Calculated properties

DFT-r2SCAN gives HfCo$_{2}$Ga (No. 225) (-2% uniaxial strain along [111]) a V/N of 13 Å³ per atom. DFT (LDA) predicts that SiBr$_{2}$Cl (No. 12) has a V/N of 27 Å³ per atom. rMS-RPBEl predicts that HfZnIn$_{2}$ (No. 123) has a V/N of 20 Å³ per atom. DFT-HSE06 gives BSiAsN$_{4}$ (No. 146) a V/N of 13 Å³ per atom. DFT-r2SCAN gives BeCN$_{2}$ (No. 119) (at 5 GPa) a V/N of 9 Å³ per atom. DFT-PBEsol gives Sr$_{2}$Ru$_{4}$GaGeAs$_{2}$ (No. 38) (remark: doubtful: it relaxed to a cell whose proportions differ from the given one's by over 8%) a V/N of 19 Å³ per atom. AM05 predicts that CaMgGa$_{3}$ (No. 119) has a V/N of 20 Å³ per atom. DFT-PBEsol gives Ti$_{2}$VPd (No. 131) a V/N of 15 Å³ per atom. BEEF-vdW predicts that rhombohedral barium titanate (No. 160) (+2.25% uniaxial strain along [11-20]) has a V/N of 14 Å³ per atom. When unstrained BaTiO3 (R3m) is measured, the volume is 12.84 Å³/atom (diffraction). DFT-r2SCAN gives AgZnVO$_{4}$ (No. 82) a V/N of 15 Å³ per atom. DFT-PBEsol predicts that LiCd$_{2}$GaTe$_{4}$ (No. 121) has a V/N of 32 Å³ per atom. DFT-PBEsol gives Mg2SeTe (I-42d) (-1.5% biaxial strain in the (100) plane) a V/N of 29 Å³ per atom. DFT (LDA) predicts that ScZn2 (P6/mmm) (-3% biaxial strain in the (0001) plane) has a V/N of 16 Å³ per atom. DFT (LDA) predicts that BiSbSe$_{3}$ (No. 160) (at 3 GPa) has a V/N of 25 Å³ per atom. PET-OMAD-S (machine-learned potential) predicts that Na$_{2}$InGaS$_{4}$ (No. 82) has a V/N of 24 Å³ per atom. PET-MAD-S 1.6 (machine-learned potential) gives K2TeBr4 (I4/mmm) a V/N of 36 Å³ per atom. DFT-r2SCAN predicts that Na$_{2}$SrSbF (No. 123) has a V/N of 23 Å³ per atom. SevenNet-l3i5 (machine-learned potential) predicts that In7NAs6 (R3m) has a V/N of 27 Å³ per atom. DFT-HSE06 gives Cd$_{2}$PbS$_{2}$Te (No. 44) a V/N of 31 Å³ per atom. DFT (LDA) predicts that CuAu-I GaAlAs$_{2}$ (-1.5% biaxial strain in the (100) plane) has a V/N of 22 Å³ per atom. EAM (force field) predicts that MgTiAuCu (F-43m) has a V/N of 17 Å³ per atom. SevenNet-l3i5 (machine-learned potential) gives GaAlN$_{2}$ (No. 166) a V/N of 9 Å³ per atom. PET-OMat-S (machine-learned potential) predicts that Y$_{2}$LuAuZn$_{2}$ (No. 164) has a V/N of 23 Å³ per atom. DFT-HSE06 predicts that Ba2Bi3 (Immm) (-2% biaxial strain in the (001) plane) has a V/N of 38 Å³ per atom. Experimentally, unstrained Ba2Bi3 (Immm) has a volume of 38.43 Å³/atom (293 K, diffraction).